Computed values

SbB<sub>5</sub>P<sub>6</sub> (space group Amm2, #38); PBE+D2 (remark: doubtful: it includes the strain energy of another functional's geometry); ΔE<sub>f</sub> 0.4 eV per atom
GeSiO4 (space group Cmmm), at 1.5 GPa; mBJ; calculated direct gap E<sub>g</sub>,dir 4.900 eV
fluorite-type SnO2 (space group Fm-3m); vdW-DF-cx (remark: without LO-TO splitting); highest Γ-point phonon frequency 518 cm⁻¹; vs lab value: SnO2 (rutile, P42/mnm): highest zone-centre phonon 776 cm⁻¹ (single crystal, B2g, Raman)
Au<sub>4</sub>InBi (space group P-6m2, #187), 8 GPa; AM05; density of states within about 0.2 eV of the Fermi energy 0.317 states/eV per atom
Ge3Si3N8 (space group P-6); PBE+D3 (remark: doubtful); hole effective mass (harmonic mean over directions) 1.529 m0
Zn5S3SeTe (space group R3m); PET-OMat-S (machine-learned potential); stiffness matrix element C44 24.57 GPa
ordered Ge<sub>0.5</sub>Si<sub>2.5</sub>N<sub>4</sub> (space group Pm, #6), (100) in-plane biaxial strain of -2.25%; GFN1-xTB (tight binding); atomic volume 11 Å³/atom
ordered EuS<sub>0.5</sub>Te<sub>0.5</sub> (space group P4/mmm, #123), uniaxial [001] strain of +2%; PBE; ⟨ε<sub>⊥</sub>⟩ -0.120 %
rocksalt cobalt monohydride; PBEsol; density of states within about 0.2 eV of the Fermi energy 0.616 states/eV per atom; avg. Fermi velocity v<sub>F</sub> 3.583 10⁵ m/s; DOS spin polarization near E<sub>F</sub> -55.06 %; maximum atom-resolved spin moment 1.113 μB; vs lab value: ordered moment 1.3 μB (powder, for Co)
Ge<sub>3</sub>TiO<sub>8</sub> (space group Cmmm, #65); GW (G0W0 from PBE); calculated direct gap E<sub>g</sub>,dir 1.194 eV
Eu<sub>3</sub>CdO<sub>4</sub> (space group Pm-3m, #221); PBEsol; calculated energy band gap 0.0 eV
MoPI (space group P-6m2, #187), 1.5 GPa; PBE+D3(BJ); atomic volume 19 Å³/atom
Co<sub>4</sub>Cu<sub>3</sub>Al<sub>7</sub> (space group P3m1, #156); MACE-MPA-0 (machine-learned potential); stiffness matrix element C44 55.05 GPa; polycrystalline Poisson's ratio ν (Hill average) 0.323; longitudinal wave velocity of the polycrystalline aggregate 5.929 km/s; transverse sound velocity v<sub>t</sub> of the polycrystalline aggregate 3.031 km/s; Debye temperature from elastic constants 429.8 K
wurtzite GaAs (space group P63mc), -2.25% uniaxial strain along [11-20]; GW (G0W0 from PBE); calculated energy band gap 1.3 eV; vs lab value: unstrained GaAs (sphalerite, F-43m): band gap 1.43 eV (at Γ)
BaAgBi (space group P6<sub>3</sub>/mmc, #194); r²SCAN; polycrystalline shear modulus in the Voigt-Reuss-Hill approximation 24.34 GPa; VRH Young's modulus 60.10 GPa; stiffness matrix element C11 88.83 GPa; stiffness matrix element C12 31.51 GPa; stiffness matrix element C13 18.48 GPa; stiffness matrix element C33 46.79 GPa
InGaPAs (space group R3m); PET-OMat-S (machine-learned potential); atomic volume 25 Å³/atom